Simulation summary

r2SCAN gives Cs2Te in Pnma a D_calc of 4.09 g/cm³ and an E_coh of 2.45 eV per atom. Measurements on it find a density of 4.3 g/cm³ (pycnometric).

r2SCAN gives Th5Si4Te3 in R3m a K_0 of 84 GPa.

HSE06 gives K2Y2As2O in I4/mmm a computed lowest direct bandgap of 0.60 eV.

r2SCAN predicts that CsGaSe2 in C2/c has a net spin moment of 0.0 Bohr magnetons per atom.

r2SCAN+D4 predicts that AuSbS in Pca21 has a net spin moment of 0.0 Bohr magnetons per atom.

r2SCAN gives TiRhGa in F-43m a formation energy from the elements of -0.6 eV per atom.

PBE gives LaAg2Al3 in P6/mmm (element: Al) an electric field gradient V_zz at the Al site of 0.66 10²¹ V/m², an Al quadrupolar asymmetry parameter η_Q of 0.56, a ²⁷Al nuclear quadrupole coupling constant C_Q of 2.34 MHz and a highest ²⁷Al NQR frequency of 0.66 MHz.

r2SCAN+rVV10 with independent particles and HSE06's gap, at long wavelengths predicts that In2HfBr6 in P-3 has an independent-particle birefringence Δn in the long-wavelength limit of 0.082 and a zero-frequency IPA refractive index n(0) of 2.19.

r2SCAN predicts that ZnNH in Pca21 has an electron density-of-states effective mass of 0.24 m0, an electron effective mass in the lightest direction of 0.16 m0, a m*_e along the heaviest axis of 0.57 m0, a CB to CB+1 separation ΔE at the CBM k-point of 2.55 eV, a m*_DOS,h of 1.58 m0 and a hole effective mass in the lightest direction of 0.25 m0.

DD-r2SCANH with spin-orbit coupling predicts that CsAu(IO3)4 in C2 has a computed band-gap energy of 4.8 eV. When it is measured, the band gap is 2.6 eV.

anisotropic Eliashberg theory in PBEsol predicts that CaZn5 in P6/mmm has an anisotropic Eliashberg T_c of 0.4 K.

PBE gives AgYTe2 in P-421m a computed lowest direct bandgap of 0.92 eV.

r2SCAN predicts that Ca2GaGe in Amm2 has a room-temperature resistivity of 37 μΩ·cm.

r2SCAN+rVV10 with independent particles and HSE06's gap predicts that LiAgTe2 in Pnma has an IPA optical dielectric constant of 11.63, a variation of the optical absorption onset with polarisation of 0.30 eV, a photovoltaic efficiency limit for an absorber thickness of 30 nm of 15.6 % and an absorption coefficient at 589 nm of 22.07 per μm.

HSE06 predicts that CsCdAuSe2 in Cmme has a computed lowest direct bandgap of 3.08 eV.

r2SCAN predicts that TiMnCoPd in F-43m has a net spin moment of 1.5 Bohr magnetons per atom.